Crystal  Space group  Case  Method  Remark  Result  measured
K4CaF6  No. 167  -  r2SCAN  -  V/N 17.9 Å^3/atom  -
L12 Pt3Sn  No. 221  -  r2SCAN  -  ΔHf -0.39 eV/atom  formation enthalpy = -200.8 kJ/mol (298 K, direct calorimetry)
Zr2Fe3Si  P63/mmc  -  a learned potential, on slabs that it relaxed and DFT didn't  -  area-weighted surface energy of the Wulff shape (MLIP-relaxed slabs, no DFT relaxation) 2.67 J/m²; area fraction of the dominant facet family in the Wulff shape (MLIP-relaxed slabs, no DFT relaxation) 21 %; flatness of the Wulff construction from slabs optimized with a machine-learned interatomic potential and not with DFT 1.01; elongation of the Wulff polyhedron based on surface slabs relaxed by a machine-learned force field instead of DFT 1; ECS sphericity from MLFF-relaxed slabs without DFT relaxation 0.99  -
GdCrTeO6  P-31c  -  r2SCAN+U  -  density 6.35 g/cm³; decomposition energy (negative if stable) -16 meV atom⁻¹  -
Ti15TaS32  No. 166  -  r2SCANh  -  ΔHf -1.51 eV/atom  -
SmBi2O4Br  No. 123  -  r2SCAN+D4  -  ΔHf -2.19 eV/atom  -
SrNiGe3  No. 107  -  r2SCAN  -  shear modulus G 46 GPa; Young modulus 116 GPa  -
Li3YPt2  C2/m  (10-1) surface  r2SCAN  -  work function φ 3.04 eV  -
TiMn2B4  No. 71  -  r2SCAN  -  density 5.61 g/cm³; decomposition energy (negative if stable) 31 meV atom⁻¹; cohesive energy Ec 5.84 eV/atom; density of states at the Fermi level 0.26 per eV per atom  -
Zn2Ge2SbAs3  No. 5  (20-1)-oriented surface  r2SCAN+rVV10  may be polar  surface energy 0.91 J/m²  -
HfTaC2  No. 166  (10-14)-oriented surface  BEEF-vdW, on RPBE's structures  -  ΔE_ads of O* (DFT, BEEF-vdW) -0.01 eV  -
η2-CuAl  No. 12  (010)-oriented surface, slab: large  the study of adsorption in BEEF-vdW (on RPBE's structures)  -  Bayesian error estimate σ for the adsorption energy of chlorine (BEEF-vdW) 0.19 eV; BEEF-vdW ensemble standard deviation of the OH adsorption energy 0.29 eV; Bayesian error estimate (BEEF-vdW) for the difference in chlorine and OH adsorption energies 0.14 eV  -
Ti3Zn2N  No. 213  (211)-oriented surface  r2SCAN  -  surface energy 2.11 J/m²  -
Li2ZrBr6  No. 162  -  r2SCAN+rVV10  -  V/N 26.6 Å^3/atom  -
ordered Mg0.125Zn0.875O  No. 8  -  r2SCAN  -  V/N 11.8 Å^3/atom  -
Y3Cu4Si4  No. 71  -  r2SCAN  -  ΔHf -0.68 eV/atom  -
Zr3NiO  No. 63  -  r2SCAN+rVV10  -  crystal elongation from the Wulff construction 1.03; equilibrium morphology flatness 1.147; area fraction of the dominant facet family in the Wulff shape 24 %; weighted surface energy of the Wulff shape 2.06 J/m²; formation energy of a 5 nm nanoparticle -1.167 eV/atom; sphericity (Wulff construction) 0.94  -
CaAl2O4  P21/c  interstitial C  r2SCAN  with one O atom pushed out of its site  binding energy of a single interstitial C atom -5.64 eV  -
Ag8Hg3Sn4TaSe16  No. 1  (10-1)-oriented surface  r2SCAN+rVV10  perhaps lowered by a distortion  surface energy 0.38 J/m²  -
SrCaSmBiO6  No. 2  -  HSE06  4f levels left out  computed Eg 3.63 eV  -
TiMo2C2  No. 15  (11-1)-oriented surface  r2SCAN+rVV10  -  surface energy 2.72 J/m²  -
Mo3FeB3  No. 63  (130)-oriented surface  r2SCAN  -  adsorption energy of intact N2 (r²SCAN) -1.17 eV  -
BN  F-43m  Fe on B's site  the study of a defect in DD-RSH-CAM (on r2SCAN's structures)  -  EC − ED (DD-RSH-CAM) 6.49 eV; defect acceptor level above the VBM (DD-RSH-CAM) 4.16 eV; depth of the deepest CTL from the closest band edge (DD-RSH-CAM functional) 2.40 eV  -
In2Bi  No. 194  (11-20)-oriented surface  RPBE  -  surface energy 0.18 J/m²  -
Ca2Sn3O8  No. 12  -  r2SCAN+U, scaled to measurement  -  Eem(Mn²⁺) from r²SCAN+U 2.02 eV  -
CdZnGe2As4  No. 82  -  r2SCAN+rVV10  -  density 5.48 g/cm³; decomposition energy (negative if stable) 10 meV atom⁻¹; cohesive energy Ec 3.09 eV/atom  -
orthorhombic perovskite YGaO3  -  -  HSE06  -  magnetization M 0.00 μB per atom  -
Zr8C4N3  No. 12  -  r2SCAN  -  density 6.73 g/cm³; decomposition energy (negative if stable) 21 meV atom⁻¹; cohesive energy Ec 7.41 eV/atom; density of states at the Fermi level 0.24 per eV per atom  -
Ca3As2  No. 167  -  r2SCAN  -  shear modulus G 18 GPa; Young modulus 48 GPa  -
Mg3Al14O24  No. 8  (20-1)-oriented surface  r2SCAN  -  surface energy 1.69 J/m²  -
ZnMn4S8  No. 166  (01-15)-oriented surface  r2SCAN  -  surface energy 0.38 J/m²  -
Ho5Sb4Se  I4/m  -  r2SCAN+rVV10  4f levels left out  computed Eg 0.00 eV  -